formula, space group, case, theory, remark, result, experiment
Mg3CdHg4O8, Pm, -, MACE-MPA-0 (machine-learned potential), -, K0 65 GPa, -
SiCl3, C2/m, +2.25% shear strain between [010] and [100], r2SCAN+D3(BJ), without LO-TO splitting, ω_max(Γ) 621 1/cm, -
BaSrAs4O12, P2/m, -, PBE, -, average distance from the As site to its 6 nearest neighbors 1.874 Å, -
MgO, Fm-3m, -, r2SCAN+D3(BJ)-ATM, without LO-TO splitting, ω_max(Γ) 408 1/cm, "highest zone-centre phonon = 401 cm⁻¹ (rocksalt, powder, IR absorption)"
cubic perovskite calcium metastannate, -, at 10 GPa, HSE06@PBE, -, theoretical Eg^dir 5.379 eV, -
SrAl2SnO6, Imm2, -, r²SCAN, -, theoretical band-gap energy 1.77 eV, -
Co2PtAl4, Cm, -, PBEsol, -, magnetization M 0.05 μB/atom, -
RuNiCu, I4mm, -, PBEsol, -, C13 191.6 GPa; C33 270.9 GPa; C44 135.6 GPa; direction-averaged Drude plasma frequency 5.507 eV; ωp (basal plane) 5.894 eV; c-axis Drude plasma frequency 4.634 eV, -
MgSn3Zn2O6, P3m1, -, vdW-DF-cx, -, conduction-band effective mass 0.57 m_e, -
PbSnSSe, P4/mmm, +2% uniaxial strain along [110], LDA, -, a 4.195 Å; c 5.883 Å; calculated density 7.010 g/cm^3; mean nearest-neighbor separation 2.934 Å; d_min(Pb–first shell) 2.934 Å; largest Pb–ligand distance in the first coordination shell 2.998 Å, -
Ga2AlInO6, R3, "-3% biaxial strain in the (0001) plane, other dimensions held", HSE06@PBE, -, theoretical Eg^dir 4.650 eV, -
PbCdSe2, P-6m2, -, LDA, doubtful: it includes the strain energy of another functional's geometry, E_f -0.21 eV per atom, -
Ti3Ni3Ga2B, Amm2, +1% biaxial strain in the (001) plane, SevenNet-l3i5 (machine-learned potential), doubtful: it relaxed to a cell whose proportions differ from the given one's by over 8%, ΔE vs. the undeformed cell 1.296 meV/atom; ⟨σ∥⟩ (tension positive) 1.561 GPa, -
Sr2Hg4TlIn, R-3m, -, PBE+D3, -, mean atomic volume 27.6 A^3/atom, -
GaTa, Cmmm, -, PBE, -, largest Ga–ligand distance in the first coordination shell 3.059 Å, -
Ba2SnPbO6, P4/mmm, -, PBE, -, calculated density 7.400 g/cm^3; mean nearest-neighbor separation 2.284 Å; a 4.273 Å; c 8.560 Å; average distance from the Sn site to its 6 nearest neighbors 2.111 Å, -
1T-TiS2, P-3m1, -1% biaxial strain in the (0001) plane, LDA, -, mean atomic volume 17.1 A^3/atom, unstrained TiS2 (P-3m1): volume = 18.96 Å³/atom (diffraction)
La3ReO8, Cmcm, +1% uniaxial strain along [100], PBEsol, -, a 8.713 Å; cell length b 12.25 Å; c 6.200 Å; calculated density 7.337 g/cm^3; mean nearest-neighbor separation 2.076 Å; d_min(Re–first shell) 1.844 Å, -
Sc3AlN4, R-3m, -0.8% uniaxial strain along [0001], PET-MAD-S 1.6+D3(BJ) (machine-learned potential), -, mean atomic volume 10.3 A^3/atom, -
SrCaSn2O6, P4/mmm, -, PBE, -, conduction-band effective mass 0.15 m_e, -
Na2Mg2CO, R3m, -, PBEsol, -, mean atomic volume 15.4 A^3/atom, -
In3NPAs, P3m1, -, PET-MAD-S 1.6 (machine-learned potential), without LO-TO splitting, ω_max(Γ) 513 1/cm, -
Li2Eu2Fe15, R-3m, -, PBE+U, -, "theoretical band gap on the k-point mesh, which may exceed the true gap (0 if below 0.1 eV) 0.00 eV", -
CsSnI2Br perovskite, P4/mmm, -, PET-MAD-S 1.6 (machine-learned potential), -, C44 5.67 GPa; polycrystalline Poisson's ratio ν (Hill average) 0.288; polycrystalline P-wave velocity 2.579 km/s; aggregate shear-wave velocity VS 1.408 km/s; elastic-constant Debye temperature TD 131.4 K, -